First-principles data

Compound; Symmetry; Case; Method; Remark; Highest phonon wavenumber at q = 0 (without LO–TO splitting) [1/cm]; experimental value
tetragonal AlWNbTi; No. 99; at 2.5 GPa; PET-MAD-S 1.6 (machine-learned potential); without LO-TO splitting; 312; -
tetragonal Mo2Hf2CN3; No. 123; -; DFT (PBEsol); without LO-TO splitting; 638; -
monoclinic AuRbSeTe2; No. 15; -; DFT (PBEsol); without LO-TO splitting; 190; -
triclinic CdZn3SSe2Te; No. 1; +0.8% uniaxial strain along [001]; DFT (PBEsol); without LO-TO splitting; 289; -
trigonal PtSnTiS6; No. 156; on the lattice of TiSnPtSe6; rVV10; without LO-TO splitting; 314; -
trigonal Ga3InAsSb3; No. 156; -; PET-MAD-S 1.6 (machine-learned potential); without LO-TO splitting; 250; -
tetragonal CuPtW; No. 129; +2% biaxial strain in the (110) plane; MACE-MPA-0 (machine-learned potential); without LO-TO splitting; 196; -
cubic RhNb3; No. 223; +2% biaxial strain in the (111) plane; DFT (r2SCAN); without LO-TO splitting; 295; -
tetragonal InCu2Ni; No. 123; -; PET-OMat-S (machine-learned potential); without LO-TO splitting; 222; -
hexagonal cadmium(II) telluride; -; at 8 GPa; PET-OMAD-S (machine-learned potential); without LO-TO splitting; 188; CdTe (F-43m) at ambient pressure: highest zone-centre phonon 141 cm⁻¹ (Raman scattering)
monoclinic Rb2H2Se; No. 15; on the lattice of Rb2H2Te; DFT (PBEsol); without LO-TO splitting; 4070; -
rhombohedral Ra2AsI; No. 166; -2% uniaxial strain along [11-20]; DFT (PBEsol); without LO-TO splitting; 131; -
rhombohedral Cu3Pt2; No. 166; +1.2% biaxial strain in the (0001) plane; DFT (PBEsol); without LO-TO splitting; 256; -
rhombohedral KFrBr2; No. 166; -; DFT (r2SCAN); without LO-TO splitting; 115; -
Ti2CoSi; F-43m; -; DFT (r2SCAN); without LO-TO splitting; 342; -
tetragonal PdTa; No. 129; +3% biaxial strain in the (001) plane; vdW-DF3-opt1; without LO-TO splitting; 181; -
Ag2CuAl3; Cmmm; -; hybrid DFT (HSE06); without LO-TO splitting; 286; -
tetragonal GaInAg2Te4; No. 82; -; DFT (r2SCAN); without LO-TO splitting; 194; -
trigonal ZrHf2S4Te2; No. 156; at 4 GPa; r2SCAN+D3(BJ); without LO-TO splitting; 337; -
hexagonal ZnIrLa; No. 187; +1.6% uniaxial strain along [1-100]; HSEsol; without LO-TO splitting; 228; -
PtNiGe2Si2; R-3m; -; SevenNet-0 (machine-learned potential); without LO-TO splitting; 250; -
Ta2NbWCu2; Cmmm; -; MACE-MPA-0 (machine-learned potential); without LO-TO splitting; 202; -
cubic NbTa; No. 227; -; BEEF-vdW; without LO-TO splitting; 200; -
rhombohedral germylpotassium; No. 160; -; PET-OMAD-S (machine-learned potential); without LO-TO splitting; 1660; -